Simulation summary

r2SCAN+U gives a disordered solid solution of LaFe0.25V0.75O3 [P2_1/c] a volume of 12.2 Å^3/atom.
When Mn2O7Y2 (Fd-3m) is measured, the volume is 11.06 Å³/atom (298 K, diffraction). r2SCAN+U gives Mn2O7Y2 [Fd-3m] a volume of 11.1 Å^3/atom.
r2SCAN+rVV10 gives a disordered solid solution of CdGe0.5Sn0.5As2 [I-42d] a volume of 26.4 Å^3/atom.
Experiment gives SrSiN2 (P21/c) a volume of 13.81 Å³/atom (diffraction). DFT (r2SCAN) gives SrSiN2 [P21/c] a volume of 13.8 Å^3/atom.
r2SCAN+U predicts that α-nickel molybdate has a volume of 12.3 Å^3/atom.
DFT (r2SCAN) gives double perovskite CoIrLa2O6 a volume of 12.4 Å^3/atom.
DFT (r2SCAN) gives a random alloy of V3Si0.75Ga0.25 [Pm-3n] a volume of 13.0 Å^3/atom.
DFT (r2SCAN) predicts that a random alloy of Al0.733Co0.267P [F-43m] (remark: Its Co was calculated without spin, though such an ion may have a moment. In our three tests the state with spin was the lower, so these values may be a wrong state's) has a volume of 19.0 Å^3/atom.
r2SCAN+rVV10 predicts that NbP2S6 [P1] has a volume of 22.2 Å^3/atom.
Experiment gives RuTe2 (Pnnm) a volume of 22.66 Å³/atom (diffraction). r2SCAN+rVV10 predicts that ruthenium ditelluride [C2/m] has a volume of 24.8 Å^3/atom.
r2SCAN+rVV10 predicts that CaAl2Si2-type As2BaMg2 has a volume of 26.7 Å^3/atom.
When Sr2ZnMoO6 (I4/m) is measured, the volume is 12.46 Å³/atom (diffraction). DFT (r2SCAN) gives Sr2ZnMoO6 [I4/m] a volume of 12.4 Å^3/atom.
DFT (r2SCAN) predicts that a disordered solid solution of Nb3Te0.5Ga0.5 [Pm-3n] has a volume of 17.8 Å^3/atom.
DFT (r2SCAN) gives a disordered solid solution of Sr0.5Sc0.5Ge [Cmcm] a volume of 23.7 Å^3/atom.
r2SCAN+rVV10 predicts that SSe3Ti2 [P-3m1] has a volume of 21.4 Å^3/atom.
DFT (r2SCAN) predicts that a disordered solid solution of Zr0.25Hf0.75B2 [P6/mmm] has a volume of 10.0 Å^3/atom.